DFT results

## Ta (Im-3m), Y_Ta defect, substituted fraction x = 1/32
DFT (PBEsol) results
density of states within about 0.4 eV of the Fermi level: 1.293 states/eV per atom

## Sn5Si6Ge (P1)
r2SCAN meta-GGA results
remark: doubtful: it includes the strain energy of another functional's geometry
energy of mixing from SiGe and SnSi in the P21 structure: -21.49 meV/atom

## Ti (P6/mmm), Ag_Ti defect (14-fold site), substituted fraction x = 1/36
DFT-LDA results
remark: doubtful: it includes the strain energy of another functional's geometry
substitution energy: 0.27 eV

## M-type TaGdO4, Pt_Ta defect, substituted fraction x = 1/4
r2SCAN meta-GGA results
net spin moment of the cell: 29 μB
largest spin moment on one atom: 6.937 μB

## HgSn3SbP (P21/m), (010) surface, 6.0 Å film
DFT (PBEsol) results
density of states within about 0.2 eV of the Fermi level: 0.249 states/eV per atom

## Sn3Ru2Ti3 (P-62m), Ru_Ti^× defect, 24-atom supercell
r2SCAN meta-GGA results
mean outward shift of the defect site's first shell of neighbours: -0.021 Å
largest shift of a host atom: 0.146 Å

## RhAuGeSeS3 (C2/m)
r2SCAN meta-GGA results
hole mass (harmonic mean over directions): 0.722 m_e
energy of mixing from AuRhGeS4 and AuRhGeSe4 in the Imma structure: 6.510 meV/atom

## Cs2BrClF2 (I4mm), neutral Cl vacancy, 30-atom cell, from the pure elements
DFT (PBEsol) results
defect formation energy: 1.44 eV

## YInI6, neutral Y vacancy in a sheet, 32-atom cell
HSE06 hybrid DFT results
calculated widest gap near the Fermi level: 1.508 eV
calculated gap between filled and empty levels: 1.508 eV
net spin moment of the cell: 3 μB
largest spin moment on one atom: 0.382 μB

## CuAuK4P2 (C2/m)
r2SCAN meta-GGA results
energy of formation: -0.52 eV per atom

## rhombohedral InSe
rVV10 results
lattice constant a: 4.117 Å
lattice constant c: 25.06 Å
measured: a = 4.002, c = 24.961 Å (gamma polytype, rhombohedral, X-ray diffraction)

## Co4LaCaAs4(1 0 1) surface (P4/mmm), 14.8 Å thick film
DFT (PBEsol) results
net moment: 0.15 μB per atom

## BiIn3Te6 (P21/m), sheet, 1 layer
rVV10 results
cleavage energy: 0.44 J/m²

## In5P2AsSb2 (F222), Ge_In defect (next to 4 Sb), substituted fraction x = 1/15
r2SCAN meta-GGA results
lattice constant a: 6.189 Å
lattice constant b: 6.190 Å
lattice constant c: 31.05 Å
mean distance from the doped site to its 4 nearest neighbours: 2.694 Å
change in volume per atom: -0.382 %

## K2S2O5 (P21/m), N_O defect (site 1 of 3), substituted fraction x = 1/20
vdW-DF-C09 results
remark: doubtful: it includes the strain energy of another functional's geometry
substitution energy: 4.04 eV

## GaZnIr2 (P4/mmm), O_i^× defect, 32-atom supercell
HSE06 hybrid DFT results
density of states within about 0.4 eV of the Fermi level: 0.211 states/eV per atom

## Pd9HfMg2 (P4/mmm), In_Mg defect, substituted fraction x = 1/4
BEEF-vdW results
substitution energy: 0.09 eV

## Pb4SeTe3 (Pm), Se_Te^× defect (site 2 of 3), 32-atom supercell
HSE06 hybrid DFT results
remark: doubtful
calculated widest gap near the Fermi level: 0.677 eV
calculated gap between filled and empty levels: 0.677 eV

## ZnMoZrHf(1 1 0) surface (P4mm), 9.5 Å thick film
r2SCAN meta-GGA results
work function: 4.36 eV

## TaLiO2(11-20) surface (P63/mmc), 7.2 Å thick film
DFT (PBEsol) results
surface energy: 2.47 J/m²

## Ti3VC2N2 (P4/mmm), Nb substituting for V, 1 in 4
optB88-vdW results
density of states within about 0.4 eV of the Fermi level: 0.425 states/eV per atom

## PdPtLa2Mg4(0 1 0) surface (Amm2), 8.5 Å thick film
WC results
density of states within about 0.2 eV of the Fermi level: 0.773 states/eV per atom

## NiAs-type SnIr
HSE06 hybrid DFT results
density of states within about 0.4 eV of the Fermi level: 0.306 states/eV per atom

## AlBSb2 (I-42d)
TASK results
calculated band gap: 0.50 eV